DFT results

Crystal & Symmetry & System & experimental value & Theory & Average volume per atom [Å³/atom] \\
\hline
CsCo$_{2}$P$_{2}$ (cesium cobalt phosphide) & No. 139 & under uniaxial strain of -0.8% in the [001] direction & - & GAM & 20.3 \\
Cr$_{7}$Ge (chromium germanide) & No. 200 & ε$_{biax}$ = +1% in the (001) plane & - & optB86b-vdW & 11.8 \\
Cu$_{2}$SiS$_{3}$ & No. 36 & ε$_{biax}$ = -1% in the (001) plane & - & SevenNet-l3i5 (machine-learned potential) & 17.6 \\
Mg4STe2Se & Pm & - & - & TM & 28.3 \\
Rh-Cu-Al compound Rh$_{2}$CuAl & No. 123 & - & - & MACE-MPA-0 (machine-learned potential) & 13.4 \\
YAl3O6 & R3 & +0.75% uniaxial strain along [0001] & - & SCAN+rVV10 & 9.5 \\
BaGaAlSe$_{4}$ (barium gallium aluminum selenide) & No. 125 & - & - & r²SCAN & 29.3 \\
Mg-Ni-Cu-Zn compound MgNiCuZn & No. 216 & under an applied pressure of 10 GPa & - & HSE06 & 12.3 \\
Pd-Cu compound PdCu$_{4}$ & No. 87 & - & PdCu4 (P42/m): volume 12.44 Å³/atom (diffraction) & EAM (force field) & 12.5 \\
Ga3Al3P2Sb4 & P3m1 & - & - & PET-MAD-S 1.6 (machine-learned potential) & 26.1 \\
Sc-Ni-Al compound ScNi$_{4}$Al & No. 65 & - & - & HSE03 & 13.0 \\
Ti$_{2}$CuAs$_{4}$ (titanium copper arsenide) & No. 115 & - & - & LDA & 16.3 \\
ordered Ge$_{0.125}$Si$_{0.875}$ & No. 156 & - & - & Tersoff (force field) & 20.3 \\
YRh & P63/mmc & - & YRh (Pm-3m): volume 19.77 Å³/atom (diffraction) & MACE-MPA-0 (machine-learned potential) & 22.9 \\
MoPt2-type WPt$_{2}$ & - & - & - & OFR2 & 15.0 \\
ordered Hf$_{0.5}$Ti$_{0.5}$Au & No. 99 & ε$_{biax}$ = -2.25% in the (001) plane & - & optPBE-vdW & 18.2 \\